Simulation summary

formula & space group & system & measured & method & remark & result \\
\hline
pyrite FeS$_2$ & #205 & - & bulk modulus = 147.9 GPa (pyrite, from elastic constants) & r²SCAN+D4 & - & K$_0$ 161 GPa \\
pyrite-type PtAs$_2$ & - & - & a = 5.986 Å (sperrylite, pyrite type) & r²SCAN+rVV10 & - & unit cell dimension a 5.990 Å \\
karrooite (MgTi2O5) & Cmcm & - & a = 3.745, b = 9.728, c = 9.99 Å (diffraction, on the paper's own axes) & r²SCAN0 & - & unit cell dimension a 3.704 Å; cell length b 9.659 Å; unit cell dimension c 9.948 Å \\
defect chalcopyrite HgGa$_2$Se$_4$ & #82 & - & - & BLYP & - & average volume per atom 29.4 Å³/atom \\
ScNi2 & Fd-3m & - & a = 6.926 Å (C15 Cu2Mg type) & r2SCAN & - & unit cell dimension a 6.848 Å \\
LaNiO$_2$ & #123 & - & - & vdW-DF-cx & - & local spin moment on Ni 0.60 μ_B \\
Sr(NO$_3$)$_2$ & #205 & - & C44 = 14.6 GPa (single crystal, 293 K, ultrasonic) & vdW-DF2 & - & elastic constant C$_{33}$ 43.2 GPa; elastic constant C$_{44}$ 16.4 GPa; elastic constant C$_{66}$ 16.4 GPa \\
tetragonal CsAuBr3 perovskite & No. 139 & - & - & HSE06 & - & average volume per atom 36.9 Å³/atom \\
Ba3Gd2P4S16 & Pbcn & on the r2SCAN structure & - & r²SCANh & - & calculated direct gap E$_g$^dir 3.40 eV \\
CsMnBr3 & P63/mmc & - & - & vdW-DF3-opt2 & - & ΔE$_f$ -1.27 eV per atom \\
ScSI & #59 & - & - & revPBE+D3 & it relaxed far from the starting structure & ΔE$_f$ -1.69 eV per atom \\
Ga$_4$SnSe$_7$ & #7 & - & a = 7.577, b = 6.666, c = 13.023 Å (293 K, X-ray diffraction, on the paper's own axes) & OFR2 & - & unit cell dimension a 7.570 Å; cell length b 6.664 Å; unit cell dimension c 13.013 Å; beta 106.87 degrees \\
Nb4AlC3 & P63/mmc & - & - & PBE & - & ΔE$_f$ -0.58 eV per atom \\
KCu$_4$AsS$_4$ & #4 & - & - & LDA & - & calculated band-gap energy 1.01 eV \\
Cs2AgInCl6 double perovskite & Fm-3m & - & - & B3LYP & - & calculated direct gap E$_g$^dir 2.78 eV \\
NaNO2 & Imm2 & - & - & PBE & the highest polar mode's & TO phonon frequency at Γ 1314 cm⁻¹ \\
Ni2ZrSn & Fm-3m & - & Debye temperature = 318 K (calorimetric, low-temperature specific heat) & r²SCANh & - & T$_{Debye}$ 350 K \\
SrB4O7 & Pmn21 & - & formation enthalpy = -3332.6 kJ/mol, or -2.8783 eV/atom (orthorhombic, 298 K) & r2SCAN & - & ΔE$_f$ -2.82 eV per atom \\
CuCd(SeO$_3$)$_2$ & #14 & - & - & BEEF-vdW & - & ΔE$_f$ -0.83 eV per atom \\
AlB2-type TbB$_2$ & - & - & volume = 12.20 Å³/atom (diffraction) & r²SCAN+rVV10 & - & average volume per atom 12.2 Å³/atom \\
B2 TiOs & #221 & - & volume = 14.61 Å³/atom (diffraction) & r2SCAN & - & average volume per atom 14.6 Å³/atom \\
LiYF4 & I41/a & - & optical gap = 10.7 eV (single crystal, reflection spectra) & r2SCAN & - & calculated band-gap energy 8.92 eV \\
CsYZnSe$_3$ & #63 & - & volume = 29.82 Å³/atom (153 K, diffraction) & PBEsol & - & average volume per atom 29.2 Å³/atom \\
defect stannite HgIn$_2$Te$_4$ & - & at the r2SCAN+rVV10 geometry & - & r2SCAN & of the electrons alone, at long wavelengths & n 3.14; optical birefringence 0.0288 \\
BaFe12O19 & P63/mmc & - & - & PBE & - & ΔE$_f$ -1.38 eV per atom \\
NbRh3 & Pm-3m & - & - & r2SCAN & - & K$_0$ 274 GPa \\
B2 YRh & Pm-3m & - & formation enthalpy = -152 kJ/mol, or -0.789 eV/atom & vdW-DF2 & - & ΔE$_f$ -0.99 eV per atom \\
stephanite (Ag$_5$SbS$_4$) & - & - & a = 7.833, b = 12.458, c = 8.527 Å (diffraction, on the paper's own axes) & PBE0 & - & unit cell dimension a 7.770 Å; cell length b 12.522 Å; unit cell dimension c 8.988 Å \\
half-Heusler MnIrSn & - & - & volume = 19.69 Å³/atom (diffraction) & HSE06 & - & average volume per atom 19.6 Å³/atom \\
Li$_2$Mo$_2$O$_5$(SeO$_3$)$_2$ & #31 & - & - & r2SCAN & - & cohesive energy 4.71 eV per atom \\
SiP2O7 & Pa-3 & - & - & revPBE+D3 & - & ω$_{max}$(Γ) with LO-TO splitting 1317 cm⁻¹ \\
NaVSi$_2$O$_6$ & #15 & - & - & r²SCAN0 & - & calculated direct gap E$_g$^dir 4.78 eV \\